Computed values

MS2 run on AgCu3Ni2Sn2 in R3m, No. 160 finished: atomic volume = 14.0 Å3/atom
GGA-PBE run on TaW4 in C2/m, No. 12, biaxial ε∥ = +2.4%, (001) plane finished: theoretical band gap = 0.00 eV
PBE+U run on MgFe3Si2O8 in C2/m finished: atomic volume = 11.2 Å3/atom
SevenNet-l3i5 (machine-learned potential) run on Ni8As6BiSb in Fmm2, -1.5% uniaxial strain along [001] finished: E_strain = 0.801 meV per atom, uniaxial tensile stress (negative in compression) = -1.105 GPa
GGA-PBE run on Ti2TaWCo8 in R3m, No. 160, biaxial ε∥ = +2%, (0001) plane (remark: doubtful) finished: E_strain = 12.24 meV per atom
GGA-PBE run on Pb2NbZrO6 in Fm-3m, No. 225 finished: atomic volume = 14.2 Å3/atom
GGA-PBE run on VAl3O6 in R3, -2% biaxial strain in the (0001) plane finished: largest local magnetic moment (spin contribution) = 1.815 μB, average of the two in-plane principal stresses (tension taken as positive) = -10.29 GPa
GFN1-xTB (tight binding) run on gamma-silicon nitride in Fd-3m, No. 227 finished: CBM effective mass = 1.06 m0 [expt.: Si3N4 (amorphous): electron mass = 0.5 m_e (film, approximate value)]
GGA-PBEsol run on VAlO3 in R32 finished: formation energy per atom = -2.69 eV/atom
GGA-PBE run on Pb2HfTiO6 in Pmm2, No. 25 finished: formation energy per atom = -2.45 eV/atom
PBE+U run on Sr2TiMnO6 in P4/mmm, No. 123, pressure: 4 GPa (remark: not the ground state; doubtful) finished: N(E) within ~0.2 eV of EF = 0.075 states/eV per atom, DOS spin polarization near EF = -8.19 %
GGA-PBEsol run on Hf4WSi5 in R-3m, No. 166, pressure: 3 GPa (remark: doubtful) finished: N(E) within ~0.2 eV of EF = 0.304 states/eV per atom
DFT-LDA run on ordered Hf0.8Ti0.2N in I4/mmm, No. 139, under biaxial strain of +1% in the (001) plane, other dimensions fixed finished: N(E) within ~0.2 eV of EF = 0.358 states/eV per atom, E_strain = 5.455 meV per atom, average of the two in-plane principal stresses (tension taken as positive) = 7.498 GPa
GGA-PBEsol run on HfIn3N4 in Pm-3m finished: theoretical density = 9.531 g/cm³, mean nearest-neighbour distance = 2.328 Å, length of lattice vector a = 4.655 Å, average of the 6 shortest interatomic distances from the In site = 2.328 Å
MACE-MPA-0 (machine-learned potential) run on SrCaZrTiO6 in P42/m finished: formation energy per atom = -3.31 eV/atom
GGA-PBE run on ScN (scandium nitride) in Fm-3m, No. 225, cell parameters taken from TiN finished: N(E) within ~0.2 eV of EF = 0.040 states/eV per atom
MS2 run on AuAlF4 in Cmmm, No. 65 (remark: doubtful: it includes the strain energy of another functional's geometry) finished: formation energy per atom = -2.19 eV/atom
PBE+U+D3(BJ) run on ordered Zr0.75Ti0.25Se2 in Pmm2, No. 25 (remark: doubtful: it relaxed to a cell whose proportions differ from the given one's by over 8%) finished: atomic volume = 25.2 Å3/atom
GGA-PBEsol run on Pb2TiSnO6 in Fm-3m finished: atomic volume = 12.8 Å3/atom
revPBE run on Cu2InAlO4 in P-3m1, No. 164 finished: theoretical direct band gap = 1.205 eV
GGA-PBEsol run on Si in Ia-3, +3% biaxial strain in the (001) plane (remark: without LO-TO splitting) finished: highest Γ-point phonon frequency = 433 1/cm [expt.: unstrained Si (diamond cubic, Fd-3m): highest zone-centre phonon = 520 cm⁻¹ (single crystal, micro-Raman)]
DFT-LDA run on TaVCN in P3m1 finished: N(E) within ~0.2 eV of EF = 0.634 states/eV per atom, mean Fermi velocity ⟨vF⟩ = 2.975 10⁵ m/s
rev-vdW-DF2 run on AlB3N4 in Pmm2, No. 25 finished: atomic volume = 10.0 Å3/atom
DFT-LDA run on MgS (magnesium sulfide) in P6_3mc, No. 186 (remark: without LO-TO splitting) finished: highest Γ-point phonon frequency = 402 1/cm [expt.: MgS (Fm-3m): highest zone-centre phonon = 240 cm⁻¹ (infrared spectroscopy)]